[optB88-vdW] zirconium vanadium molybdenum silicide (ZrVMo2Si4) [Pmm2, no. 25]: E_f = -0.16 eV/atom
[PBE+D3(BJ)] zirconium bromide (ZrBr) [R-3m, no. 166]: mean atomic volume = 24.6 Å³/atom; vs measured: volume 24.86 Å³/atom (diffraction)
[PET-MAD-S 1.6 (machine-learned potential)] AlGa3As3Sb [Pmm2, no. 25]: E_f = -0.42 eV/atom
[DFT-LDA] ordered GaP0.75As0.25 [Amm2, no. 38]: electron band mass = 0.33 m_0
[GGA-PBE] hafnium molybdenum nitride (HfMo2N3) [Cm, no. 8]: E_f = -0.77 eV/atom
[SevenNet-0 (machine-learned potential)] hafnium zirconium tungsten carbide (Hf4ZrW3C8) [Cm, no. 8], +1.2% isotropic strain within the (001) plane: strain-induced change in total energy = 3.259 meV/atom, average in-plane stress (tensile positive) = 3.648 GPa
[GGA-PBEsol] ordered Sn0.25Ge0.75 [R3m, no. 160], under uniaxial strain of -0.5% in the [11-20] direction: mean atomic volume = 25.7 Å³/atom
[CHGNet 0.3.0 (machine-learned potential)] copper nickel titanium sulfide (Cu2NiTi3S8) [R-3m, no. 166], -1.6% isotropic strain within the (0001) plane: strain-induced change in total energy = 3.250 meV/atom, average in-plane stress (tensile positive) = -1.908 GPa